Pd2MnPt3Ni2 (space group Cmmm) was studied in PBEsol, where its density of states within about 0.2 eV of the Fermi level equals 1.383 states/eV per atom, its spin polarisation near the Fermi level equals -21.17 % and its largest spin moment on one atom equals 3.432 μB.

bcc W was studied in AM05, where its density of states within about 0.2 eV of the Fermi level equals 0.461 states/eV per atom and its mean Fermi velocity equals 8.007 10⁵ m/s.

RuCo (space group R-3m) was studied in LDA, where its density of states within about 0.2 eV of the Fermi level equals 1.331 states/eV per atom, its mean Fermi velocity equals 4.154 10⁵ m/s and its largest spin moment on one atom equals 0.000 μB.

Cu2MgSiO4 (space group P-3m1) (at 6 GPa) was studied in PBE (remark: doubtful), where its density of states within about 0.2 eV of the Fermi level equals 0.297 states/eV per atom.

In5Sn intermetallic (space group R32) was studied in r2SCAN, where its density of states within about 0.2 eV of the Fermi level equals 0.441 states/eV per atom.

Within PBE, WTiCAl (space group R3m) is found to have a density of states within about 0.2 eV of the Fermi level of 0.606 states/eV per atom and a mean Fermi velocity of 3.275 10⁵ m/s.

BaHg2As2 (space group I4/mmm) (-1.2% uniaxial strain along [110]) was studied in WC, where its density of states within about 0.2 eV of the Fermi level equals 0.201 states/eV per atom, its energy relative to the unstrained cell equals 0.618 meV/atom and its uniaxial stress, positive in tension equals -0.645 GPa.

Within LDA, niobium telluride (NbTe2) (space group P63/mmc) is found to have a density of states within about 0.2 eV of the Fermi level of 0.810 states/eV per atom.

Within optB88-vdW, Ti2NbN3 (space group I4/mmm) is found to have a density of states within about 0.2 eV of the Fermi level of 0.444 states/eV per atom.

NiAl4 intermetallic (space group C2/m) was studied in revPBE, where its density of states within about 0.2 eV of the Fermi level equals 0.351 states/eV per atom.

Within PBEsol, ZrVN2 (space group P4/mmm) (on the lattice of ZrNbN2) is found to have a density of states within about 0.2 eV of the Fermi level of 0.780 states/eV per atom.

CoAl3Cu2 intermetallic (space group P4mm) (at 1.5 gigapascals) was studied in LDA, where its density of states within about 0.2 eV of the Fermi level equals 0.498 states/eV per atom.

Fe3Ni intermetallic (space group Fm-3m) (at 9 gigapascals) was studied in LDA, where its density of states within about 0.2 eV of the Fermi level equals 1.345 states/eV per atom, its mean Fermi velocity equals 1.826 10⁵ m/s, its spin polarisation near the Fermi level equals -53.34 % and its largest spin moment on one atom equals 2.520 μB.

manganese platinum nickel nitride (Mn6PtNiN2) (space group P4/mmm) ((001) in-plane biaxial strain of -1.2%) was studied in r²SCAN+rVV10, where its density of states within about 0.2 eV of the Fermi level equals 1.154 states/eV per atom, its energy relative to the unstrained cell equals 6.753 meV/atom and its mean in-plane stress, positive in tension equals -9.023 GPa.

In the lab, MnBi (P63/mmc) shows an ordered moment of 3.9 μB (single crystal, for Mn, 5 K, single-crystal neutron diffraction). Within revTPSS, MnBi intermetallic (space group P63/mmc) is found to have a density of states within about 0.2 eV of the Fermi level of 0.439 states/eV per atom, a spin polarisation near the Fermi level of 4.43 % and a largest spin moment on one atom of 3.537 μB.

Sc2In intermetallic (space group P63/mmc) ((11-20) in-plane biaxial strain of +0.5%) was studied in PBE, where its density of states within about 0.2 eV of the Fermi level equals 1.361 states/eV per atom, its energy relative to the unstrained cell equals 0.542 meV/atom and its mean in-plane stress, positive in tension equals 0.588 GPa.

HfAu2 (space group I4/mmm) was studied in PBEsol, where its density of states within about 0.2 eV of the Fermi level equals 0.479 states/eV per atom and its mean Fermi velocity equals 3.038 10⁵ m/s.

Within revPBE, In2AlNAs2 (space group P3m1) is found to have a density of states within about 0.2 eV of the Fermi level of 0.117 states/eV per atom.

iridium nickel arsenide (IrNiAs) (space group P4/nmm) was studied in PBE (remark: doubtful), where its density of states within about 0.2 eV of the Fermi level equals 0.173 states/eV per atom.

titanium tungsten oxide (TiWO5) (space group Amm2) ((001) in-plane biaxial strain of +1.2%) was studied in PBEsol (remark: doubtful: the average over energy may be far from the value at the Fermi level itself, and can even change the other way), where its density of states within about 0.2 eV of the Fermi level equals 0.085 states/eV per atom.

Zn3Bi intermetallic (space group I4/mmm) (at the lattice parameters of Zn3Sn) was studied in PBE, where its density of states within about 0.2 eV of the Fermi level equals 0.300 states/eV per atom and its mean Fermi velocity equals 13.30 10⁵ m/s.

SnNbS2Se2 (space group P3m1) was studied in PBE+D3(BJ), where its density of states within about 0.2 eV of the Fermi level equals 0.551 states/eV per atom.

An atomically thin sheet of NbMo2S5Se was studied in PBEsol, where its density of states within about 0.2 eV of the Fermi level equals 0.359 states/eV per atom.

RuTiSn (space group P63mc) (on the lattice of CuTiSn) was studied in PBE, where its density of states within about 0.2 eV of the Fermi level equals 0.842 states/eV per atom.